Simulation summary

1. RbSrBrCl2 (P4/mbm, No. 127): r2SCAN+rVV10 shifted to the HSE06 gap RI (long-wavelength limit) 1.63, high-frequency dielectric constant ε∞ 2.64, refractive index at 589 nm 1.65, long-wavelength birefringence 0.017, Δn(589 nm) 0.019, Abbe no. 43
2. RbTlAg2Cl6 (R3, No. 146): r2SCAN Eg (r2SCAN, no SOC) 0.92 eV
3. HfTaSe4 (C2/m, No. 12): r2SCAN+rVV10 imaginary part of the interband dielectric function at 0.5 eV 1.6, imaginary part of the interband dielectric function at 0.75 eV 1.9, imaginary part of the interband dielectric function at 1 eV 3.2, imaginary part of the interband dielectric function at 1.25 eV 5.9, imaginary part of the interband dielectric function at 1.5 eV 9.4, imaginary part of the interband dielectric function at 2 eV 11
4. tellurite (tellurium dioxide): r2SCAN+rVV10 shifted to the HSE06 gap RI (long-wavelength limit) 2.13, high-frequency dielectric constant ε∞ 4.55, refractive index at 589 nm 2.20, long-wavelength birefringence 0.275, Δn(589 nm) 0.311, Abbe no. 23; vs measured: refractive index 2.18 (tellurite, orthorhombic, at 671 nm), size of the birefringence 0.35 (tellurite, single crystal, at 671 nm); TeO2 (alpha, tetragonal paratellurite, P41212): electronic permittivity 5.38 (single crystal, along c, 300 K, FT-IR reflectance)
5. La2PSe (R-3m, No. 166): r2SCAN+rVV10 imaginary part of the interband dielectric function at 3 eV 4.9, imaginary part of the interband dielectric function at 5 eV 7.9
6. C22H4F10N4O2 (P-1, No. 2): r2SCAN + spin-orbit coupling valence-band spin splitting Δv 0.00 meV, valence-band linear Rashba/Dresselhaus spin-splitting coefficient 0.00 eV Å, spin-orbit-induced spin splitting in the conduction band 0.00 meV, linear spin-splitting coefficient of the conduction band 0.00 eV Å
7. C9H14BrN (P21): r2SCAN+rVV10 Br 4p orbital occupancy per atom 5.7, occupied Br 4p band center relative to the valence band maximum -0.65 eV
8. MgW2O6 (Pmn21, No. 31): r2SCAN+U shifted to the HSE06 gap RI (long-wavelength limit) 2.80, high-frequency dielectric constant ε∞ 7.83, refractive index at 589 nm 2.10, long-wavelength birefringence 0.337, Δn(589 nm) 1.240, energy at which direct absorption first reaches 1 per micrometre 0.80 eV
9. ScRhCu2 (I4/mmm): r2SCAN absorptive part ε2 of the interband dielectric function averaged from 800 to 2500 nm 23
10. YAu2(SO4)4 (C2/m, No. 12): r2SCAN average QTAIM charge of Y 2.47 e, average QTAIM charge of Au 1.18 e, average QTAIM charge of S 4.08 e, average QTAIM charge of O -1.32 e
11. Ni3VSe2S2 (Cmm2, No. 35): r2SCAN DOS at the Fermi level 0.34 per eV per atom
12. CsGeClF2 (P21/m): r2SCAN+rVV10 me* along a 1.2 m_e, b-axis electron effective mass 1.4 m_e
13. La8PdAu2 (C2/m, No. 12): r2SCAN real part ε1 of the complex permittivity for 633 nm light -12, imaginary permittivity ε″ at 633 nm 22
14. ErCuSb2 (P4/nmm, No. 129): r2SCAN volume-specific absorption cross-section σ_abs/V of a small sphere in H₂O (400–700 nm) 13 μm²/μm³, volume-specific absorption cross-section σ_abs/V of a small sphere in H₂O (700–1350 nm) 6.0 μm²/μm³
15. Pt7SnP2 (I4/mmm, No. 139): r2SCAN imaginary part of the interband dielectric function at 3 eV 16, imaginary part of the interband dielectric function at 5 eV 8.2
16. RbNa2GaI4 (P2/m): r2SCAN+rVV10 me* (DOS) 0.73 m_e, effective density of states in the conduction band at 300 K 1.6e+19 per cm³, energy separation to the next conduction band 0.70 eV, mh* 1.5 m_e, valence-band density-of-states effective mass 3.9 m_e, effective valence band density of states (300 K) 2e+20 per cm³
17. Ba3SnRuO7 (I4mm): r2SCAN saturation magnetization 0.14 T, spin polarization at the Fermi level -90 %
18. K2MnZr2Te6 (C2/m, No. 12): r2SCAN+rVV10 K 3p orbital occupancy per atom 6.0, occupied K 3p band center relative to the valence band maximum -14.43 eV, Mn 3d orbital occupancy per atom 5.4, occupied Mn 3d band center relative to the valence band maximum -3.21 eV, Zr 4d orbital occupancy per atom 2.7, Te 5s orbital occupancy per atom 1.8
19. YRh2Ga3 (Cmcm): r2SCAN atomic volume 17.2 Å³/atom
20. La3Al5S12 (Ia-3d): r2SCAN magnitude of CQ(S) 10.5 MHz, max. NQR freq. (S) 5.60 MHz
21. CsLiBeH4 (P21/m): r2SCAN nearest-neighbour Be–H distance 1.43 Å, nearest-neighbour Li–H distance 1.80 Å, nearest-neighbour Cs–H distance 3.00 Å
22. CaRh2B2N (I4/mmm, No. 139): r2SCAN imaginary part of the interband dielectric function at 0.5 eV 5.7, imaginary part of the interband dielectric function at 0.75 eV 10, imaginary part of the interband dielectric function at 1 eV 14, imaginary part of the interband dielectric function at 1.25 eV 14, imaginary part of the interband dielectric function at 1.5 eV 18, imaginary part of the interband dielectric function at 2 eV 16
23. Ti7MoN8 (Fm-3m, No. 225): r2SCAN elastic stiffness C11 633 GPa, elastic stiffness C12 142 GPa, elastic stiffness C44 161 GPa
24. Al3CrS6 (R3, No. 146): r2SCAN shifted to the HSE06 gap RI (long-wavelength limit) 2.59, high-frequency dielectric constant ε∞ 6.72, refractive index at 589 nm 2.76, long-wavelength birefringence 0.071, Δn(589 nm) 0.098, Abbe no. 11
25. Ag3InTiTe4 (P-43m, No. 215): r2SCAN+rVV10 occupied Ti 3d band center relative to the valence band maximum -1.64 eV, Te 5s orbital occupancy per atom 1.8, occupied Te 5s band center relative to the valence band maximum -11.08 eV, Te 5p orbital occupancy per atom 4.6, occupied Te 5p band center relative to the valence band maximum -2.53 eV
26. La8GeSb3Te4 (R-3m, No. 166): r2SCAN+rVV10 Ge 4p-band center vs. EF (occupied states) -1.43 eV, Sb 5s orbital occupancy per atom 1.5, Sb 5s-band center vs. EF (occupied states) -9.23 eV, Sb 5p orbital occupancy per atom 3.7, Sb 5p-band center vs. EF (occupied states) -2.36 eV, Te 5s orbital occupancy per atom 1.6
27. NiAlIO6 (P42nm, No. 102): HSE06 calculated band gap 3.05 eV
28. Ba2MgAg4Ge3 (P-4m2, No. 115): r2SCAN principal EFG component Vzz at the Ba site 3.57 ×10²¹ V/m², asymmetry parameter of the electric field gradient at Ba 0.77, magnitude of CQ(Ba) 20.4 MHz, max. NQR freq. (Ba) 11.2 MHz, principal EFG component Vzz at the Mg site 1.23 ×10²¹ V/m², asymmetry parameter of the electric field gradient at Mg 0.00
29. LaMgGa3 (I-4m2, No. 119): r2SCAN ħω_p (intraband, unscreened) 3.76 eV, minimum unscreened plasma energy over polarizations 3.43 eV, position of the lowest plasmon resonance 13.08 eV, solar energy absorption of an opaque layer 40 %, daylight transmission at 10 nm thickness 17 %, spectral extent of optical hyperbolicity 0.00 eV
30. Mg3Pt4Si2 (C2/m): r2SCAN bulk modulus K 111 GPa
31. RbPbRhF6 (Imma, No. 74): r2SCAN nearest-neighbour Rh–F distance 1.97 Å, nearest-neighbour Pb–F distance 2.40 Å, nearest-neighbour Rb–F distance 2.91 Å
32. SrTeS3 (P21/m, No. 11): r2SCAN+rVV10 atomic volume 25.1 Å³/atom